First-principles data

Task: estimate the HSEsol result for ZnNiV₄ (P4/mmm).
Answer: calculated band gap 0.00 eV

Task: estimate the r2SCAN result for AlGa₂InSb₄ (R3m).
Answer: softest optical mode frequency at q = 0 (negative if unstable) 33.76 cm-1, direction-averaged lattice contribution to the thermal conductivity at room temperature 15.43 W/(m K), κ_L perpendicular to c at room temperature 17.60 W/(m K) and directionally averaged lattice thermal conductivity at room temperature without isotope scattering 15.67 W/(m K)

Q: What does HISS give for LaAuAs (I41md)?
A: The density of states within about 0.2 eV of the Fermi energy is 0.383 states/eV per atom.

Task: estimate the PBEsol result for Ba₄Po₃S (Pm3̄m).
Answer: enthalpy of formation -1.62 eV atom⁻¹

Q: What does r2SCAN+D3(BJ) give for Al₂CdZnBr₈ (P1) (lattice fixed to that of ZnCdAl₂Cl₈) (remark: without LO-TO splitting)?
A: The ω_max(Γ) is 460 cm-1.

Q: What does HISS give for Cu₅Sc (F4̄3m)?
A: The calculated band gap is 0.00 eV.

Q: What does PBEsol give for WZr₂Ge₂Si₄ (C222)?
A: The density of states within about 0.2 eV of the Fermi energy is 0.248 states/eV per atom, the shear modulus (VRH average) is 120.3 GPa, the VRH Young's modulus is 288.4 GPa, the VRH Poisson's ratio is 0.198, the speed of sound (longitudinal, polycrystalline) is 6.585 km/s and the S-wave velocity of the polycrystalline material is 4.039 km/s.

Task: estimate the r2SCAN result for Ti₃CN₂ (Cm).
Answer: density of states within about 0.2 eV of the Fermi energy 0.738 states/eV per atom, direction-averaged Drude plasma frequency 3.006 eV and orientation-averaged ρλ product 13.82 10⁻¹⁶ Ω m²

Q: What does r2SCAN give for Pd₃Sc₂Mg (P4/mmm) (pressure: 10 GPa)?
A: The lattice constant a is 3.204 Å, the unit-cell edge length c is 9.328 Å, the density is 7.515 g/cm3, the mean NN distance is 2.738 Å, the shortest bond length from Pd to its first coordination sphere is 2.715 Å and the distance from palladium to the furthest atom in its first coordination sphere is 3.204 Å.

Q: What does LDA give for H4GeNCl3 (R3) (remark: without LO-TO splitting)?
A: The ω_max(Γ) is 3248 cm-1.

Q: What does r2SCAN give for Hf₂GeSiO₈ (C2/m)?
A: The ε_s is 21.9.

Q: What does PET-OMAD-S+D3(BJ) (machine-learned potential) give for HgSe (Pnma) (biaxial ε_∥ = -2.25%, (100) plane) (remark: doubtful: it relaxed to a cell whose proportions differ from the given one's by over 8%; without LO-TO splitting)?
A: The ω_max(Γ) is 200 cm-1.
When unstrained HgSe (F-43m) is measured, the highest zone-centre phonon is 132 cm⁻¹ (far-infrared reflectivity).

Task: estimate the r2SCAN+rVV10 result for Sc2Co3Ga (R-3m).
Answer: enthalpy of formation -0.31 eV atom⁻¹

Task: estimate the r2SCAN+rVV10 result for H₃S₂ (P1) (pressure: 1.5 GPa).
Answer: calculated band gap 3.54 eV

Q: What does MACE-MPA-0 (machine-learned potential) give for Ga₄InP₂As₃ (R3m) (biaxial ε_∥ = -2.4%, (0001) plane)?
A: The E(ε) − E(0) is 12.88 meV per atom and the ⟨σ_∥⟩ (tension positive) is -3.757 GPa.

Task: estimate the r2SCAN+D4 result for ZnO2 (Pa-3) (+1% biaxial strain in the (110) plane).
Answer: ε_s 10.0

Q: What does vdW-DF2 give for Lu2Te3 (P21/m)?
A: The mean atomic volume is 36.8 Å3/atom.

Q: What does r2SCAN-L give for Au₄KCs₃ (Pm3̄m)?
A: The electron effective mass m* is 0.39 m₀.

Q: What does r2SCAN+SOC give for Ga₂Mg (P6̄2m)?
A: The density of states within about 0.2 eV of the Fermi energy is 0.372 states/eV per atom.

Task: estimate the MACE-MPA-0 (machine-learned potential) result for InAl2GaBAs5 (Cm) (+3% biaxial strain in the (001) plane).
Answer: softest optical mode frequency at q = 0 (negative if unstable) 53.76 cm-1

Task: estimate the HSE06 result for MgSc2Hf (P4/mmm).
Answer: enthalpy of formation -0.04 eV atom⁻¹

Q: What does LDA give for ZnHgCd₂Te₄ (Pmm2) (remark: without LO-TO splitting)?
A: The ω_max(Γ) is 181 cm-1.

Task: estimate the r2SCAN result for ZnMgBa (P4/nmm) (lattice fixed to that of BaMgAu).
Answer: mean NN distance 3.033 Å and ⟨d⟩ from the Zn site to its 4 NNs 2.847 Å

Task: estimate the r2SCAN result for Sn₈AgNi (C222).
Answer: enthalpy of formation 0.07 eV atom⁻¹